| Formula | Symmetry | Case | Method | Result | observed |
|---|---|---|---|---|---|
| LaIn2BiTe4 | P2/m | +2.4% biaxial strain in the (001) plane | HSE06 | calculated VBM–CBM gap 0.00 eV | - |
| K2NiF4-type Ba2SnO4 | - | - | LDA | calculated smallest valence-to-conduction band gap at the same k-point 3.051 eV | - |
| A15 Mo3Sn | - | - | LDA | electronic DOS in a window of about ±0.2 eV centered on the Fermi energy 0.531 states/eV per atom | - |
| NaLiCdTiO4 | I-4 | - | r2SCAN+D3(BJ) | average high-frequency dielectric constant 3.397; zero-frequency electronic refractive index (directional average) 1.843; birefringence Δn (n_e − n_o) 0.050 | - |
| B2BrI5 | Pm | - | rVV10 | enthalpy of formation -0.45 eV per atom | - |
| K2NiF4-type Sr2TiO4 | - | - | LDA | calculated VBM–CBM gap 1.96 eV | band gap = 3.52 eV (powder, 295 K, diffuse reflectance) |
| ScTi2InC (scandium titanium indium carbide) | P4/mmm | - | optB88-vdW | electronic DOS in a window of about ±0.2 eV centered on the Fermi energy 0.711 states/eV per atom | - |
| Ga3BNAs3 | Amm2 | - | r²SCAN | mean atomic volume 17.3 A^3/atom | - |